DFT results

When LaNbS₄ (space group I4₁/a, #88) is calculated with GW (G₀W₀@PBEsol), the calculated E_g is 2.3 eV.
When ordered In₀.₂₅Al₀.₇₅As₀.₅Sb₀.₅ (space group R3m, #160) is calculated with HSE12s, the calculated E_g is 1.1 eV.
When CsAgS (space group P4/nmm, #129) is calculated with DFT-HSE06, the calculated E_g is 1.8 eV.
We ran DFT-r2SCAN on fergusonite LaNbO₄ and found that its calculated E_g is 4.1 eV. In the lab, it shows an optical gap of 4.35 eV (from a fit that allows for excitons, at an unstated temperature, by diffuse reflectance, on a powder).